formula, symmetry, case, functional, remark, V/N [Å³ per atom], measured
ferroelectric lithium tantalate, #161, -0.8% biaxial strain in the (10-10) plane, DFT-r2SCAN, -, 10.4, unstrained LiTaO3 (R3c): volume 10.56 Å³/atom (diffraction)
Ga3Al2P4Sb, R3m, -, DFT-r2SCAN, -, 21.9, -
CaIn2P2, #166, -, DFT-PBEsol, -, 24.3, "CaIn2P2 (P63/mmc): volume 24.39 Å³/atom (90 K, diffraction)"
ZnGeSe2, #156, -, vdW-DF3-opt1, -, 23.0, -
SnGeSi, #156, -1% biaxial strain in the (0001) plane, GFN1-xTB (tight binding), -, 25.7, -
CdRhPdZn, #216, -, WC, -, 15.0, -
hafnium nitride, #194, -, DFT-r2SCAN, doubtful: two programs disagree under PBEsol, 11.5, HfN (Fm-3m): volume 11.53 Å³/atom (diffraction)
Mn4Pd, #139, -, DFT-PBEsol, not the ground state, 11.4, -